First-principles data

In experiments on AgScP2S6 (P-31c), the volume is 21.28 Å³/atom (diffraction). Calculations on AgScP2S6 (P-31c) with HSE06+D3 yield a volume of 20 Å³/atom.
Calculations on LiTlHgO3 (C2/m) with r²SCAN yield a volume of 13 Å³/atom.
Calculations on NaVN2 (I-42d) with r²SCAN yield a volume of 13 Å³/atom.
Calculations on LiTe2Cl3 (C2/m) with r2SCAN+D4 yield a volume of 29 Å³/atom.